ScPt2 (Immm) was studied in DFT-r2SCAN, where its V/N equals 16.6 Å^3/atom.
PtI2 (Im-3m) was studied in r2SCAN+rVV10, where its V/N equals 36.2 Å^3/atom.
Cl4O3 (P1) was studied in r2SCAN+D4, where its V/N equals 25.4 Å^3/atom.
When NbCoB2 (Pnma) is measured, the volume is 9.72 Å³/atom (diffraction). NbCoB2 (Pnma) (no spin) was studied in DFT-r2SCAN, where its V/N equals 9.5 Å^3/atom.
NaCeTi2O6 (Pmc21) was studied in DFT-PBE, where its V/N equals 11.7 Å^3/atom.
TbBO3 (R-3c) was studied in DFT-r2SCAN, where its V/N equals 12.0 Å^3/atom.
barium bromoiodide (Pnma) was studied in DFT-HSE06, where its V/N equals 37.9 Å^3/atom.
Within DFT-r2SCAN, Sr2ThO4 (Pbam) is found to have a V/N of 17.1 Å^3/atom.